First-principles data

compound & symmetry & case & theory & calculated band gap [eV] & experiment \\
\hline
tetragonal SnSi2C3 & I-4m2 & -1.2% isotropic strain within the (001) plane & HSE06@PBE & 1.83 & - \\
CsCl-type CsBr & - & - & GW (G0W0@PBE) & 6.57 & band gap 7.3 eV (CsCl type, mostly low-temperature values) \\
monoclinic ordered Ga0.75Al0.25N & Cm & [001] axis strained uniaxially by -1.2% & HSE06@PBE & 3.74 & Ga0.75Al0.25N (alloy, P63mc): band gap 3.95 eV (film, 106 nm, 300 K, spectroscopic ellipsometry) \\
ReSeTe & R3m & - & r2SCAN+rVV10 & 0.00 & - \\